Calculated properties

vdW-DF-cx predicts that a (100) slab of TiMoGe2Si2 (space group C2) (film thickness 8.4 Å) has a DOS within ~0.2 eV of E_F of 0.541 states/eV per atom.
PET-OMat-S (machine-learned potential) gives Nb substituting for W in W2MoSi6 (space group Fmmm) (1 in 6) a ΔE_sub of -0.4 eV.
As measured, ScPO4 (I41/amd) has a volume of 10.43 Å³/atom (diffraction). SevenNet-0+D3(BJ) (machine-learned potential) predicts that zircon-type ScPO4 has an atomic volume of 11 Å³/atom.
DFT-PBEsol gives Ga substituting for Sn (site 3 of 3) in Fe2SnGe (space group P-6m2) (11.1% Ga) a DOS within ~0.4 eV of E_F of 0.780 states/eV per atom, a spin polarisation near the Fermi level of -43.92 %, a total spin magnetic moment of the cell of 26.92 μ_B and a largest on-site spin moment of 1.603 μ_B.